DFT results

According to PBE0@PBE, wurtzite GaP (space group P63mc) (under uniaxial strain of +2.4% in the [11-20] direction, other dimensions fixed) has a computed smallest direct gap of 2.544 eV. As measured, GaP (wurtzite, P63mc) has a band gap of 2.13 eV (nanostructure, 4 K). According to HSEsol, InGa2As3 (space group P3m1) has a computed smallest direct gap of 0.610 eV. According to rSCAN, ordered Ge0.3125Si0.6875 (space group Pm) (-1% equibiaxial strain in (010)) has a computed smallest direct gap of 0.335 eV. At the PBE+D3(BJ) level, CdMg4O6Zn (space group Pm) (-1% equibiaxial strain in (001)) shows a computed smallest direct gap of 2.554 eV. At the PBE level, ordered ZnS0.6Se0.2Te0.2 (space group R3m) (-2.4% equibiaxial strain in (0001)) (remark: doubtful: the gap is so narrow that the bands may be crossed or inverted) shows a computed smallest direct gap of 0.077 eV. According to LDA, Hf3Si3N8 (space group Imm2) (at 16 GPa) has a computed smallest direct gap of 2.104 eV. At the mBJ+SOC level, Al4Ga3N8Y (space group Cm) shows a computed smallest direct gap of 3.857 eV. According to PBE, BaO6SnZr2 (space group P4/mmm) has a computed smallest direct gap of 3.152 eV. At the r2SCAN level, O4SiZr (space group F-43m) shows a computed smallest direct gap of 5.446 eV. According to PBE, O3PbTi (space group Amm2) has a computed smallest direct gap of 2.646 eV. According to PBE, N2ScY (space group P4/mmm) (remark: doubtful: the gap is so narrow that the bands may be crossed or inverted) has a computed smallest direct gap of 0.081 eV. At the HSE06@PBE level, Si3P4 (space group P31c) shows a computed smallest direct gap of 1.418 eV. At the PBE+D3(BJ) level, Mg3Al2N4 (space group C2/c) (-3% uniaxial strain along [001]) shows a computed smallest direct gap of 3.002 eV. At the HSE06@PBE level, ordered Si0.5Sn0.5O2 (space group P-4m2) shows a computed smallest direct gap of 3.506 eV. At the HSE06@PBE level, ordered In0.5Ga0.25Al0.25P (space group P-4m2) (-1% equibiaxial strain in (001)) shows a computed smallest direct gap of 2.099 eV. According to HSE06@PBE, ordered Cd0.5Zn0.5Te (space group R3m) (sheared by +3.6% between the [1-100] and [0001] axes) has a computed smallest direct gap of 1.500 eV. According to LDA, ordered Sc0.5Al0.5N (space group P3m1) (+0.75% axial strain in the [0001] direction) has a computed smallest direct gap of 3.037 eV. At the PBEsol level, SnSi3Ge4 (space group P-43m) (-2.25% biaxial strain in the (111) plane) (remark: doubtful: the gap is so narrow that the bands may be crossed or inverted) shows a computed smallest direct gap of 0.059 eV. At the PBEsol0 level, ordered PbZr0.5Ti0.5O3 (space group Pmm2) (-3% axial strain in the [010] direction) shows a computed smallest direct gap of 4.307 eV. According to PBE, a 2D sheet of InTe has a computed smallest direct gap of 1.410 eV. At the PBEsol level, O4SiTi (space group Ima2) shows a computed smallest direct gap of 3.738 eV. At the LDA (VWN) level, GeO2Pb (space group Cmc21) shows a computed smallest direct gap of 1.691 eV. According to GFN1-xTB (tight binding), a 2D sheet of S2Zr (uniaxial strain of +4% parallel to the shortest primitive vector) has a computed smallest direct gap of 1.051 eV. At the HSE06 level, ordered Ge0.25Si0.75O2 (space group Immm) (-1.5% axial strain in the [010] direction) shows a computed smallest direct gap of 6.049 eV.